DFT results

PBEsol predicts that YGaAlN3 (space group Imm2) (at 4 GPa) has an a-axis lattice constant of 3.058 Å, a b-axis lattice constant of 4.550 Å, a c-axis lattice parameter of 9.187 Å, a density of 5.915 g cm⁻³, an average nearest-neighbor distance of 2.072 Å and an average of the 6 shortest interatomic distances from the Ga site of 2.190 Å. LDA gives La2RuAlO6 (space group P4/mmm) (at 16 GPa) an a-axis lattice constant of 5.313 Å, a c-axis lattice parameter of 3.710 Å, a density of 7.958 g cm⁻³, an average nearest-neighbor distance of 1.988 Å, a d_min(O–first shell) of 1.806 Å and a longest O–neighbour distance in the first coordination sphere of 1.951 Å. PBEsol predicts that trigonal kalsilite (AlKO₄Si) ((0001) biaxial strain, ε = -3%) has an a-axis lattice constant of 5.003 Å, a c-axis lattice parameter of 8.896 Å, a density of 2.724 g cm⁻³, an average nearest-neighbor distance of 1.819 Å, a d_min(Al–first shell) of 1.743 Å and a longest Al–neighbour distance in the first coordination sphere of 1.744 Å. As measured, unstrained AlKO4Si (P31c kalsilite) has a = 5.167, c = 8.725 Å (single crystal, 298 K, single-crystal XRD). As measured, unstrained AlKO4Si (phase not stated) has a density of 2.6 g/cm³ (specific gravity). PBEsol predicts that BaSrAu10 (space group P6/mmm) (remark: doubtful: the k-mesh, or the interpolation on it, may be too coarse) has an a-axis lattice constant of 5.634 Å, a c-axis lattice parameter of 9.173 Å, an average nearest-neighbor distance of 2.880 Å, a d_min(Au–first shell) of 2.802 Å and a longest Au–neighbour distance in the first coordination sphere of 2.821 Å. PBEsol gives LaLi₃Mn₂ (space group #191) (ε_[1-100] = -2.4%, uniaxial) an a-axis lattice constant of 5.091 Å, a c-axis lattice parameter of 4.887 Å, a density of 4.014 g cm⁻³, an average nearest-neighbor distance of 2.706 Å, a d_min(La–first shell) of 2.948 Å and a longest La–neighbour distance in the first coordination sphere of 2.973 Å. PBEsol gives As₃Ga₂In (space group #44) (at p = 1.5 GPa) an a-axis lattice constant of 4.066 Å, a b-axis lattice constant of 12.20 Å, a c-axis lattice parameter of 5.764 Å, a density of 5.562 g cm⁻³, an average nearest-neighbor distance of 2.458 Å and a d_min(Ga–first shell) of 2.431 Å. PBE predicts that Ga₂In₂Sr (space group #44) ((010) biaxial strain, ε = -0.8%) has an a-axis lattice constant of 4.557 Å, a b-axis lattice constant of 4.931 Å, a c-axis lattice parameter of 11.54 Å, a density of 5.851 g cm⁻³, an average nearest-neighbor distance of 2.874 Å and a d_min(In–first shell) of 2.676 Å. PBEsol gives a sheet of MoReS4 an a-axis lattice constant of 3.086 Å, a b-axis lattice constant of 5.462 Å, an average nearest-neighbor distance of 2.380 Å and a thickness d from the bottommost to the topmost atom of 3.292 Å. PBEsol predicts that AlB2-type MgB2 (space group P6/mmm) has an a-axis lattice constant of 3.062 Å, a c-axis lattice parameter of 3.502 Å, a density of 2.681 g cm⁻³ and an average nearest-neighbor distance of 2.008 Å. Experimentally, it has a = 3.074, c = 3.534 Å and a density of 2.55 g/cm³ (AlB2 type, theoretical density). PBEsol predicts that Zn2SbI (space group P-6m2) (at 0.5 GPa) has an a-axis lattice constant of 4.043 Å, a c-axis lattice parameter of 6.830 Å, a density of 6.518 g cm⁻³, an average nearest-neighbor distance of 2.816 Å and an average of the 6 shortest interatomic distances from the Sb site of 2.731 Å. PBE gives Ge5C3 (space group P-43m) an a-axis lattice constant of 4.917 Å, a density of 5.575 g cm⁻³, an average nearest-neighbor distance of 2.107 Å, a d_min(Ge–first shell) of 2.081 Å and a longest Ge–neighbour distance in the first coordination sphere of 2.291 Å. PBE predicts that γ-silicon nitride (space group #227) has an a-axis lattice constant of 7.810 Å, a density of 3.912 g cm⁻³, an average nearest-neighbor distance of 1.822 Å, a d_min(N–first shell) of 1.792 Å and a longest N–neighbour distance in the first coordination sphere of 1.896 Å. Experimentally, Si3N4 (Fd-3m) has a = 7.8 Å (γ, powder, X-ray diffraction) and a density of 4.012 g/cm³ (γ (cubic spinel), polycrystal). r2SCAN predicts that SnGe3 (space group P-6m2) (-1% biaxial strain in the (0001) plane) has an a-axis lattice constant of 4.132 Å, a c-axis lattice parameter of 13.74 Å, a density of 5.502 g cm⁻³, an average nearest-neighbor distance of 2.492 Å, a d_min(Sn–first shell) of 2.582 Å and a longest Sn–neighbour distance in the first coordination sphere of 2.832 Å. PBEsol gives Al₃As₃Mn₆Ta (space group #187) an a-axis lattice constant of 4.958 Å, a c-axis lattice parameter of 8.240 Å, a density of 7.725 g cm⁻³, an average nearest-neighbor distance of 2.508 Å, a d_min(Ta–first shell) of 2.652 Å and a longest Ta–neighbour distance in the first coordination sphere of 3.191 Å. PBEsol gives GeHfSiV (space group #25) (at p = 10 GPa) an a-axis lattice constant of 3.523 Å, a c-axis lattice parameter of 4.634 Å, a density of 9.292 g cm⁻³, an average nearest-neighbor distance of 2.510 Å and an average of the 12 shortest interatomic distances from the Hf site of 2.818 Å. r2SCAN gives ordered Sn₀.₅Ge₀.₅O₂ (space group #13) ((100) biaxial strain, ε = -1.2%) an a-axis lattice constant of 4.608 Å, a b-axis lattice constant of 5.449 Å, a c-axis lattice parameter of 4.931 Å, a density of 6.856 g cm⁻³, an average nearest-neighbor distance of 1.895 Å and a d_min(O–first shell) of 1.846 Å.